Computed values

compound & space group & case & theory & remark & result & lab value \\
\hline
Li3PSe4 & Pmn21, no. 31 & at 1.5 GPa & GW (G0W0 from HSE06) & - & calculated minimum direct band gap 3.775 eV & - \\
GaAlAs2 (gallium aluminum arsenide) & P3m1, no. 156 & +0.5% (0001) biaxial strain & r2SCAN & - & energy difference ΔE with respect to the unstrained lattice 0.577 meV atom⁻¹; mean in-plane normal stress in the tension-positive convention 0.863 GPa & - \\
In4GaN5 (indium gallium nitride) & R-3m, no. 166 & - & HSE06 & - & elastic constant C33 404.5 GPa; elastic constant C44 104.1 GPa; Poisson's ratio (Hill) 0.285; longitudinal sound speed in the polycrystalline material 6.302 km s⁻¹; transverse sound velocity vt of the polycrystalline aggregate 3.454 km s⁻¹; Debye temperature from elastic constants 503.0 K & - \\
BaZnGe (barium zinc germanide) & P63/mmc, no. 194 & +2.4% (0001) biaxial strain & r2SCAN & - & unit cell dimension a 4.530 angstrom; c-axis length 9.615 angstrom; D_calc 5.351 g/cc; average distance from each atom to its closest neighbor 2.928 angstrom; minimum first-shell distance around Zn 2.615 angstrom; longest Zn–X distance (X = first-shell neighbor) 2.615 angstrom & unstrained BaZnGe (P63/mmc): a = 4.457, c = 9.655 Å (diffraction) \\
NaLiSnF6 (sodium lithium tin fluoride) & P312, no. 149 & - & PBEsol & - & V/N 12.3 Å³/atom & - \\
Pt2CuB (platinum copper boride) & P-3m1, no. 164 & - & SevenNet-0 (machine-learned potential) & doubtful: it relaxed to a cell whose proportions differ from the given one's by over 8% & V/N 13.4 Å³/atom & - \\
ScPd2ZnGa2 & P-3m1 & - & r2SCAN & - & formation energy per atom -0.65 eV atom⁻¹ & - \\
GaIn3As2PSb & Cm & - & r2SCAN & without LO-TO splitting & highest Γ-point phonon frequency 299 1/cm & - \\
MnHfH6 (manganese hafnium hydride) & R-3m, no. 166 & - & HSE06 & - & lowest zone-centre optic mode frequency (negative when imaginary) -419.4 1/cm & - \\
intermetallic MgTiIrAl & F-43m, no. 216 & +1.6% (001) biaxial strain & r2SCAN & - & D_calc 7.962 g/cc; average distance from each atom to its closest neighbor 2.703 angstrom; minimum first-shell distance around Al 2.703 angstrom; longest Al–X distance (X = first-shell neighbor) 2.703 angstrom; (001) out-of-plane strain -1.854 % & - \\
PdNiO2 & R-3m & +1% biaxial strain in the (0001) plane, other dimensions held & r2SCAN & - & average distance from each atom to its closest neighbor 1.951 angstrom; minimum first-shell distance around Ni 1.932 angstrom; longest Ni–X distance (X = first-shell neighbor) 1.932 angstrom & - \\
MgZrPtAg & F-43m & - & optB86b-vdW & - & formation energy per atom -0.59 eV atom⁻¹ & - \\
2H-WS2 & P63/mmc & +6.75% shear strain between [0001] and [1-100] & MN12-SX & - & calculated minimum direct band gap 2.381 eV & WS2 (P63/mmc): smallest direct gap 1.97 eV (roughly, as the A exciton's energy, at an unstated temperature, by spectroscopic ellipsometry, on exfoliated multilayer flakes) \\
Sc2MnAuC (scandium manganese gold carbide) & P4/mmm, no. 123 & at 2 GPa & HSE06 & not the ground state; without LO-TO splitting & highest Γ-point phonon frequency 662 1/cm & - \\
Ca5TeSe4 & Immm, no. 71 & - & optB86b-vdW & doubtful: it includes the strain energy of another functional's geometry & formation energy per atom -2.02 eV atom⁻¹ & - \\
intermetallic Sc2CdGa3 & P3m1, no. 156 & - & PBEsol & - & electron-phonon resistivity at 300 K 40.8 μΩ-cm & - \\
intermetallic HfAu4Ga & Cmmm, no. 65 & - & r2SCAN & - & mean density of states in a window of roughly ±0.2 eV centred on EF 0.235 states/eV per atom; isotropically averaged Drude plasma energy 4.511 eV; orientation-averaged ρλ product 20.78 10⁻¹⁶ Ω m² & - \\
NaAlSe2 & R-3m & - & CAM-B3LYP & - & calculated bandgap energy 5.26 eV & - \\
Y2GeBr2 & R-3m, no. 166 & - & PET-OMat-S+D3(BJ) (machine-learned potential) & - & bulk modulus K 27 GPa & - \\
B1 AlN & - & -0.5% (001) biaxial strain & LC-ωPBE & - & calculated minimum direct band gap 13.17 eV & AlN (F-43m): smallest direct gap 5.93 eV (film, spectroscopic ellipsometry) \\
LuCuCd & P63/mmc & - & MS0 & - & mean density of states in a window of roughly ±0.2 eV centred on EF 0.597 states/eV per atom & - \\
intermetallic VWIrPt & Pmmm, no. 47 & - & LDA & - & formation energy per atom -0.42 eV atom⁻¹ & - \\
SrCa2F6 (strontium calcium fluoride) & P-31m, no. 162 & (0001) in-plane biaxial strain of +1.6%, no out-of-plane cell relaxation & PBEsol & - & lowest zone-centre optic mode frequency (negative when imaginary) 85.31 1/cm & - \\
intermetallic RuAl3 & Pm-3n, no. 223 & - & r2SCAN & - & V/N 14.4 Å³/atom & - \\